Crystal & Symmetry & Method & V/N [Å³/atom] & observed \\
\hline
In$_2$Ni$_4$Sr & I4/mcm, no. 140 & MACE-MPA-0 (machine-learned potential) & 17.8 & - \\
Ga$_2$Ni$_2$Ba & I4/mmm, no. 139 & PET-OMat-S (machine-learned potential) & 19.7 & - \\
In$_3$CuAg$_3$ & P6$_3$/mmc, no. 194 & DFT-PBEsol & 19.2 & - \\
Sc$_4$PTeS$_2$ & Imma, no. 74 & DFT-r2SCAN & 20.3 & - \\
SnCa$_3$ & P6$_3$/mmc, no. 194 & r2SCAN+SOC & 31.1 & - \\
In$_2$Sc$_2$S & R$\bar{3}$m, no. 166 & r2SCAN+SOC & 22.6 & - \\
MoHf$_2$Si$_2$ & P4/mbm, no. 127 & DFT-PBEsol & 16.3 & - \\
Ir$_3$Fe$_{13}$ & P4/mmm, no. 123 & DFT-r2SCAN & 12.5 & - \\
LiRbCsSb & P2$_1$/m, no. 11 & revTPSS & 41.7 & - \\
Ta3In & Pm-3n & DFT-r2SCAN & 18.6 & - \\
Ir$_6$ZrHf$_2$Sc$_3$ & Cmmm, no. 65 & PET-OMat-S (machine-learned potential) & 17.4 & - \\
NaHS & R3m, no. 160 & r2SCAN+D4 & 16.7 & - \\
Ge4Si & C2/m & DFT-r2SCAN & 22.2 & - \\
PbS & P6$_3$/mmc, no. 194 & DFT-PBEsol & 26.0 & PbS (Fm-3m): volume 26.15 Å³/atom (diffraction) \\
Sc$_5$SbP$_3$Se & Cm, no. 8 & DFT-r2SCAN & 20.5 & - \\
AgCuIn2S2Te2 & Fmm2 & DFT-r2SCAN & 27.1 & - \\